YNbO4 (space group P2/c) by SevenNet-l3i5+D3(BJ) (machine-learned potential) -> Debye temperature derived from elastic moduli 482.6 K
tetragonal AgCuSc2S4 (space group I-42m, #121) by SevenNet-l3i5 (machine-learned potential) -> lowest ω_opt(Γ) (< 0 if imaginary) 29.99 cm-1
cubic Hf3Sn (space group Pm-3m, #221) by GGA-PBEsol -> lowest ω_opt(Γ) (< 0 if imaginary) 121.4 cm-1
tetragonal InGa5P6 (space group P-4m2, #115), using the InGa5As6 cell parameters by mTASK -> computed lowest direct bandgap 1.905 eV
ScGa2 (space group P6/mmm) by HSE -> cell volume per atom 18 Å3/atom [experimental value: ScGa2 (Imma): volume = 18.06 Å³/atom (diffraction)]
hexagonal Hf4ZnGeC2 (space group P-6m2, #187) by r2SCAN+SOC (remark: doubtful: the average over energy may be far from the value at the Fermi level itself, and can even change the other way) -> density of electronic states g(E) within roughly 0.2 eV on either side of the Fermi level 0.376 states/eV per atom
L12 ZnPt3 (space group Pm-3m), on the lattice of CoPt3 by GGA-PBEsol (remark: without LO-TO splitting) -> highest phonon wavenumber at q = 0 (without LO–TO splitting) 217 cm-1
orthorhombic Ag4Al (space group Immm, #71), using the Mg4Al cell parameters by optPBE-vdW -> density of electronic states g(E) within roughly 0.2 eV on either side of the Fermi level 0.336 states/eV per atom